PBE gives the CoAl6(010) surface in No. 71 (7.5 Å film) a work function Φ of 4.1 eV.
RPBE gives a neutral Rh vacancy (next to 4 Hf, 1 In, 3 Li and 6 Rh) in LiHf2Rh4In in No. 166 (32-atom cell) an electronic DOS in a window of about ±0.4 eV centered on the Fermi energy of 0.390 states/eV per atom.
PBE gives the GeSi2N4(010) surface in No. 11 (7.4 Å film) a theoretical direct band gap of 1.012 eV.
RPBE gives a neutral I vacancy in Li2ClI in R-3m (28-atom cell) a net spin magnetisation per cell of 1 Bohr magnetons and a largest on-site spin moment of 0.014 Bohr magnetons.
PBEsol+D3 gives cubic Cs2AgSbCl6 an average volume per atom of 29 A^3/atom. In experiments on it, the volume is 30.32 Å³/atom (213 K, diffraction).
SevenNet-0 (machine-learned potential) predicts that MoTaV2O8 in No. 8 has a compression modulus of 128 GPa.
PBE predicts that a neutral Al vacancy in ordered MgAl0.5In0.5 in No. 10 (32-atom cell) has an electronic DOS in a window of about ±0.4 eV centered on the Fermi energy of 0.396 states/eV per atom.
WC gives the KNa2Cl3(010) surface in No. 71 (11.8 Å film) an ionisation energy of 6.2 eV.
PBE gives a Mn substitutional on W in WTiSi2 in No. 187 (1 in 9) an electronic DOS in a window of about ±0.4 eV centered on the Fermi energy of 0.542 states/eV per atom.
PBEsol predicts that a neutral Se vacancy (site 2 of 3) in a sheet of GaSe (36-atom cell) has an ionisation energy of 5.5 eV.
PBEsol predicts that a Zn substitutional on Si (next to 4 Ge, 4 Mo, 1 Si and 1 W) in WMoGeSi3 in No. 99 (under +2% of biaxial strain in the (001) plane, 16.7% Zn) has an electronic DOS in a window of about ±0.4 eV centered on the Fermi energy of 0.373 states/eV per atom.
PBE predicts that the (11-20) surface of Ga2PSb in R3m (6.1 Å film) (remark: doubtful) has an electronic DOS in a window of about ±0.2 eV centered on the Fermi energy of 0.089 states/eV per atom.